First-principles data

trigonal Pb4Cd2Se5Te in P-3m1, #164 (under biaxial strain of +0.75% in the (0001) plane) was studied in DSH, where its calculated band gap E_g equals 0.74 eV.

Within HSE, Ta2Ag in I4/mmm is found to have a calculated band gap E_g of 0.00 eV.

Within HISS, tetragonal AgCoPd2As2 in P-4m2, #115 (at the lattice parameters of RhCoPd2As2) (remark: doubtful: the cell isn't fully relaxed) is found to have a calculated band gap E_g of 0.00 eV.

Within WC, rhombohedral SrPbTe2 in R-3m, #166 is found to have a calculated band gap E_g of 1.45 eV.

Within HSEsol, trigonal Ti5VC3 in P31m, #157 is found to have a calculated band gap E_g of 0.00 eV.

Within r2SCAN50, tetragonal MgIn2Se4 in I-4, #82 is found to have a calculated band gap E_g of 4.60 eV.

Ta3AlC2 MAX phase (+1% [1-100] uniaxial strain) was studied in r²SCAN, where its calculated band gap E_g equals 0.00 eV.

ZrSc in Pmma (1 + 1 superlattice) was studied in HSE, where its calculated band gap E_g equals 0.00 eV.

orthorhombic Y2ScInN4 in Cmmm, #65 (at 2 GPa) was studied in HLE17, where its calculated band gap E_g equals 1.34 eV.

cubic TiTaMnNi in F-43m, #216 (at the lattice parameters of TiTaMnIr) was studied in HSE, where its calculated band gap E_g equals 0.00 eV.

Within LDA, rhombohedral MgLaCd2 in R-3m, #166 (at the lattice parameters of MgLaAg2) is found to have a calculated band gap E_g of 0.00 eV.

Within HSE, YCuPb5 in P4/mmm is found to have a calculated band gap E_g of 0.00 eV.

Within AM05, monoclinic ZnSiPAs in Cc, #9 is found to have a calculated band gap E_g of 1.13 eV.

orthorhombic RbIO3 in Pmn21, #31 was studied in HSE, where its calculated band gap E_g equals 3.85 eV. Experimentally, RbIO3 (R3m) has a band gap of 4.0 eV (powder).

monoclinic HfZr3B4 in Cm, #8 was studied in HSE, where its calculated band gap E_g equals 0.00 eV.

Within GGA-PBEsol, trigonal InSnSb in P3m1, #156 (-1.5% [0001] uniaxial strain) is found to have a calculated band gap E_g of 0.00 eV.

Within MS0, trigonal SrLuZn2Si2 in P-3m1, #164 is found to have a calculated band gap E_g of 0.00 eV.

CdSbS2Br in C2/m was studied in revPBE0, where its calculated band gap E_g equals 3.01 eV.

Within HSE, MoWO6 in Pma2 is found to have a calculated band gap E_g of 2.59 eV.

Within HSE, trigonal Pb2HgZnS4 in P3m1, #156 is found to have a calculated band gap E_g of 1.42 eV.

Within r²SCAN, Ta3V2W in Cmmm is found to have a calculated band gap E_g of 0.00 eV.

Within HSE, chalcopyrite CuInSe2 in I-42d is found to have a calculated band gap E_g of 0.76 eV. When it is measured, the band gap is 1.05 eV (chalcopyrite, p-type).

Within HSE, tetragonal CuO in P42/mmc, #131 is found to have a calculated band gap E_g of 0.00 eV.

trigonal PbSi2Ge3 in P3m1, #156 was studied in HSE, where its calculated band gap E_g equals 0.00 eV.

Within rev-vdW-DF2, cubic AlIn3P4 in P-43m, #215 (-3% [111] uniaxial strain) is found to have a calculated band gap E_g of 0.99 eV. In the lab, AlIn3P4 (alloy, P63mc) shows a band gap of 2.05 eV (nanostructure, 300 K, cathodoluminescence).

In5Ga2P5As2 in R3m (at 2 GPa) was studied in AM05, where its calculated band gap E_g equals 0.24 eV.

tetragonal LaSb2O4I in P4/mmm, #123 was studied in DD-r2SCANH+SOC, where its calculated band gap E_g equals 1.37 eV.

tetragonal Co3CuAl2 in P4mm, #99 (under biaxial strain of -3% in the (001) plane) was studied in LDA, where its calculated band gap E_g equals 0.00 eV.

Within MN15-L, tetragonal NaAgGa2Te4 in I-4, #82 is found to have a calculated band gap E_g of 1.35 eV.

infinite-layer CaCuO2 (+1.5% [110] uniaxial strain) was studied in rMS-RPBEl, where its calculated band gap E_g equals 0.00 eV. When unstrained CaCuO2 (P4/mmm) is measured, the band gap is 1.5 eV.

Within SOGGA, In4N3As in P3m1 is found to have a calculated band gap E_g of 0.00 eV.

monoclinic Ca6S5Se in C2/m, #12 (-3% [100] uniaxial strain) was studied in evGW0@r2SCAN, where its calculated band gap E_g equals 4.24 eV.